1. Rh3Ga (Pmmn, #59): PBE D_calc 11.10 g/cm3, energy relative to competing phases 50 meV per atom, cohesive energy 5.23 eV atom⁻¹, total density of states (TDOS) at EF 0.92 per eV per atom
2. Cr3NiSb4 (Fmm2, #42): r²SCAN D_calc 7.29 g/cm3, energy relative to competing phases 42 meV per atom, cohesive energy 3.29 eV atom⁻¹, total density of states (TDOS) at EF 0.28 per eV per atom
3. CeCo3B2 (P6/mmm), no spin: r²SCAN volume per atom 10.8 Å^3/atom; vs experiment: CeCo3B2 (P6/mmm): volume 11.23 Å³/atom (diffraction)
4. SmCrO3 (Imma, #74): PBE D_calc 7.27 g/cm3; vs experiment: SmCrO3 (perovskite, Pnma): density 7.352 g/cm³ (from unit-cell volume)
5. FrBa2NpO6 (P-1, #2), treated as non-magnetic: r²SCAN D_calc 7.20 g/cm3
6. RbNaV2O6 (P-4): r²SCAN volume per atom 21.2 Å^3/atom
7. C2H3N2Cl2 (P-1, #2): r2SCAN+D4 D_calc 1.71 g/cm3
8. PbS2O6 (R-3): HSE06 calculated bandgap energy 5.19 eV